crystal, symmetry, system, method, remark, result, experiment
Nb3WS4Se4, -, freestanding sheet, DFT-LDA, doubtful, work function 5.79 eV, -
ordered KCl0.5Br0.5, #166, +0.8% (0001) biaxial strain, DFT (PBEsol), -, calculated band gap 4.33 eV, -
Cr2HfTiN4, P2/m, -, revPBE, doubtful, net moment 0.52 μB per atom, -
TiTaSi4, F222, -1.5% biaxial strain in the (001) plane, DFT (PBE), -, longest distance from Ta to its first shell of neighbours 2.783 Å; strain normal to the (001) plane 0.605 %, -
ordered GaSe0.5S0.5, #187, -, PET-OMat-S+D3(BJ) (machine-learned potential), -, volume 23.0 Å³ per atom, -
OsRh3B8, #38, -0.8% (001) biaxial strain, DFT-LDA, -, longest distance from Os to its first shell of neighbours 2.230 Å; strain normal to the (001) plane 0.398 %, -
PdNi, #166, -, MACE-MPA-0 (machine-learned potential), -, energy of formation 0.07 eV per atom, -
LuFeO3, #185, uniaxial strain ∥ [0001]: -2.4%, RPBE, -, density of states within about 0.4 eV of the Fermi level 0.436 states/eV per atom; spin polarisation near the Fermi level 0.97 %; largest spin moment on one atom 3.667 μB, "LuFeO3 (P63cm): ordered moment = 2.84 μB (for Fe, at 6 K, by neutron diffraction, on a bulk sol-gel sample)"
In6SbAs5, P3m1, -, MACE-MPA-0 (machine-learned potential), -, lowest optical phonon at the zone centre (negative if imaginary) 23.59 cm⁻¹, -
H2O, Cmc21, -, PBE+D4, doubtful: it includes the strain energy of another functional's geometry, energy relative to the C2221 structure -41.01 meV/atom, -
HfZr3O8, Pmm2, -2% biaxial strain in the (001) plane, DFT (PBEsol), -, "hole mass (harmonic mean over directions) 1.134 m_e; energy relative to the unstrained cell 17.07 meV/atom; mean in-plane stress, positive in tension -12.34 GPa", -
Sr6V5O15, #1, -, PBE+U, -, largest spin moment on one atom 1.640 μB, -
AlInN2, R3m, "+2% biaxial strain in the (0001) plane, other dimensions held", DFT (PBEsol), -, mean distance to the nearest neighbour 1.973 Å; shortest distance from In to its first shell of neighbours 2.121 Å; longest distance from In to its first shell of neighbours 2.194 Å, -
TaMoS2Se2, #156, -, rev-vdW-DF2, -, density of states within about 0.2 eV of the Fermi level 0.434 states/eV per atom, -
FeCoB2, Amm2, -, DFT-LDA, doubtful, energy of formation -0.51 eV per atom, -
AgCuI2, #156, -, DFT-LDA, -, shear modulus (Hill average) 7.87 GPa; Young's modulus (Hill average) 22.34 GPa; elastic constant C11 55.46 GPa; elastic constant C12 38.84 GPa; elastic constant C13 39.16 GPa, -
Na2CoTi3O8, R3, -, PBE+U, -, volume 12.7 Å³ per atom, -
CeOTe, #216, -, DFT (PBE), -, calculated smallest direct gap 0.718 eV, -
SrAl6ZrO12, #5, -3% (100) biaxial strain, HSE06@PBE, -, calculated band gap 5.71 eV, -
Sn2Ge5Si5, #1, -, GFN1-xTB (tight binding), without LO-TO splitting, top optical phonon 429 cm⁻¹, -
hcp Ni, P63/mmc, -, MACE-MPA-0 (machine-learned potential), -, shear modulus (Hill average) 83.72 GPa; Young's modulus (Hill average) 220.9 GPa; energy relative to the fcc structure 14.81 meV/atom; Poisson's ratio (Hill average) 0.319; longitudinal speed of sound in a polycrystal 5.937 km/s; transverse speed of sound in a polycrystal 3.059 km/s, "Ni (Fm-3m): shear modulus = 80 GPa, Young's modulus = 207 GPa, Poisson's ratio = 0.31 (polycrystal, 295 K), longitudinal speed of sound = 6.04 km/s (polycrystal, 295 K), transverse speed of sound = 2.96 km/s (polycrystal, 293 K)"
FeC2N2Te2, C2/m, -, r2SCAN+rVV10, doubtful: it includes the strain energy of another functional's geometry, energy of formation 0.32 eV per atom, -
TiMoN2, #164, under 5 GPa, DFT (PBEsol), doubtful, mean Fermi velocity 3.562 10⁵ m/s, -
PbSrHf2O6, #225, -, r2SCAN meta-GGA, doubtful: it includes the strain energy of another functional's geometry, energy of formation -3.28 eV per atom, -